Calculated properties

At the DFT (LDA) level, O4WY (Cmmm) (+3% biaxial strain in the (010) plane) shows a volume per atom of 13.2 Å3/atom. At the DFT-PBEsol level, Al5Pt3Ti (Imm2) shows a volume per atom of 17.3 Å3/atom. According to EAM (force field), Ta5W (P-3m1) has a volume per atom of 17.6 Å3/atom. At the DFT-HSE06 level, GeO3Zr (Pm-3m) shows a volume per atom of 13.7 Å3/atom. According to DFT-HSE06, δ-tungsten mononitride has a volume per atom of 10.0 Å3/atom. Measurements on WN (P-6m2) find a volume of 10.23 Å³/atom (diffraction). At the DFT-r2SCAN level, CoGa6La (P4/mmm) shows a volume per atom of 17.9 Å3/atom. At the DFT-HSE06 level, Au2Pd3Sn3 (R-3m) shows a volume per atom of 18.6 Å3/atom. According to DFT-PBEsol, PbSiP2 (I-42d) has a volume per atom of 21.7 Å3/atom. According to DFT-PBEsol, potassium niobium oxide (Pm-3m) (at 16 GPa) has a volume per atom of 11.8 Å3/atom. Experimentally, KNbO3 (P4mm) at ambient pressure has a volume of 12.98 Å³/atom (diffraction). At the DFT-r2SCAN level, hexagonal InGaO3 (P63/mmc) shows a volume per atom of 11.6 Å3/atom. Measurements on it find a volume of 11.42 Å³/atom (diffraction). At the DFT-PBEsol level, AlPt2 (Pmma) (-1% biaxial strain in the (100) plane) shows a volume per atom of 14.3 Å3/atom. According to DFT (LDA), Ga2Se2Te (I41md) has a volume per atom of 27.5 Å3/atom. Experiment gives it a volume of 28.26 Å³/atom (diffraction).